Computed values

Formula & Space group & System & Method & Remark & Result & measured \\
\hline
triclinic Mg1 P3 Sb1 Sn2 Zn1 & P1 & - & r2SCAN0+SOC & - & calculated energy band gap 2.06 eV & - \\
VWC & P31m & - & PET-OMAD-S (machine-learned potential) & - & wavenumber of the lowest-lying optical phonon at the Brillouin zone centre (negative if imaginary) 127.9 cm^-1 & - \\
trigonal F6 Ge1 Li1 Rb1 & P312 & - & r²SCAN & doubtful & harmonic mean of the directional hole effective masses 8.227 mₑ & - \\
orthorhombic Co1 La1 Rh1 & Imma & - & PBEsol & not the ground state & longitudinal sound velocity vl (polycrystalline) 4.200 km s⁻¹; transverse acoustic velocity vT in polycrystalline form 1.815 km s⁻¹; θD from the mean sound velocity 238.2 K & - \\
rhombohedral In1 Sb1 Se3 & R3c & - & r²SCAN & - & average electron effective mass 2.52 mₑ & - \\
cubic Cu4 Pt1 Ti1 & F-43m & - & r²SCAN & without LO-TO splitting & highest optical phonon frequency at Γ 385 cm^-1 & - \\
SrScSb & I4/mmm & - & HSE06 & - & C33 90.36 GPa; C44 24.58 GPa; Poisson's ratio (Hill) 0.252; longitudinal sound velocity vl (polycrystalline) 4.246 km s⁻¹; transverse acoustic velocity vT in polycrystalline form 2.444 km s⁻¹; θD from the mean sound velocity 259.3 K & - \\
B1 zinc oxide & - & uniaxial [001] strain of +0.75% & PBEsol & - & E(ε) − E(0) 0.146 meV atom⁻¹; stress along the uniaxial loading direction (positive for tension) 1.032 GPa & - \\
trigonal Ba2 F6 Zn1 & P-3m1 & - & mBJ & - & calculated energy band gap 7.59 eV & - \\
hexagonal Ba1 Sn2 & P6₃/mmc & - & PBEsol & - & volume 34.6 Å³ per atom & Ba1 Sn2 (P-3m1): volume = 34.65 Å³/atom (293 K, diffraction) \\
hexagonal Al2 Ti1 & P6₃/mmc & in the ScAl₂ lattice & r²SCAN & - & average nearest-neighbor distance ⟨dNN⟩ 2.785 Å; average distance from the Ti site to its 16 nearest neighbors 3.163 Å & - \\
sphene (calcium titanium silicate) & C2/c & - & HSE06 & - & Si–neighbour distance averaged over the 4 closest atoms 1.634 Å & - \\
Na4BaP2 & R-3m & - & HSE06 & - & volume 25.3 Å³ per atom & - \\
orthorhombic calcium stannate (CaSnO₃) & Cmcm & uniaxially strained by +2% along [100], zero transverse strain & PBEsol & - & wavenumber of the lowest-lying optical phonon at the Brillouin zone centre (negative if imaginary) 82.66 cm^-1; average ε∞ 4.405; directionally averaged long-wavelength refractive index 2.099 & - \\
cubic Al8 Cu1 Hg3 & Pm-3m & - & HSE06 & - & formation energy per atom 0.03 eV per atom & - \\
rhombohedral N1 S1 Y1 Zn1 & R-3m & - & HSE06+D3(BJ) & - & C13 27.45 GPa; C33 81.30 GPa; C44 8.51 GPa; Poisson's ratio (Hill) 0.354 & - \\